Simulation summary

Compound  Symmetry  Case  experiment  Method  Remark  Highest-frequency Γ mode without LO–TO splitting [cm⁻¹]
TiNbMoP3  R3  -  -  HSE06  without LO-TO splitting  406
Ag5Cu3  P4/mmm  -  -  r2SCAN  without LO-TO splitting  221
Hf2TiZr6Ag3 intermetallic  Cmmm, #65  under biaxial strain of -1.5% in the (001) plane  -  r2SCAN  without LO-TO splitting  213
TiVSn2O8 (titanium vanadium tin oxide)  Immm, #71  -  -  PET-OMat-S (machine-learned potential)  without LO-TO splitting  739
alumina (Al2O3)  Cmc2_1, #36  under biaxial strain of +1% in the (001) plane  unstrained Al2O3 (corundum, R-3c): highest zone-centre phonon = 751 cm⁻¹ (ceramic, Raman backscattering)  r2SCAN  without LO-TO splitting  1048
CuIn2AsSe2  I-4m2, #119  -  -  PET-OMat-S+D3(BJ) (machine-learned potential)  without LO-TO splitting  220
BiTe  Fm-3m  -  BiTe (P-3m1): highest zone-centre phonon = 128 cm⁻¹ (film, Raman at room temperature)  PBEsol  without LO-TO splitting  104
NaCuHgSiS4  I-4, #82  -  -  PBEsol  without LO-TO splitting  499
Pd3PtAg2S6 (palladium platinum silver sulfide)  P-3m1, #164  -  -  PET-OMat-S (machine-learned potential)  without LO-TO splitting  333
Sc4TiO8 (scandium titanium oxide)  C2/m, #12  under biaxial strain of +1.5% in the (010) plane  -  r2SCAN  without LO-TO splitting  703
CdHOBr  P63mc  +4.5% biaxial strain in the (0001) plane  -  r2SCAN  without LO-TO splitting  3712
L21 TiCu2Al  -  under biaxial strain of -0.8% in the (001) plane  -  r2SCAN  without LO-TO splitting  304
BaCaZnAg intermetallic  Amm2, #38  -  -  PET-OMAD-S (machine-learned potential)  without LO-TO splitting  149
CeAg2Cd intermetallic  Fm-3m, #225  -  -  PBEsol  without LO-TO splitting  139
CaHg2Zn2Te5  R3m  -  -  PET-MAD-S 1.6 (machine-learned potential)  without LO-TO splitting  232
PtSeO4  I-4  -  -  PBEsol  without LO-TO splitting  691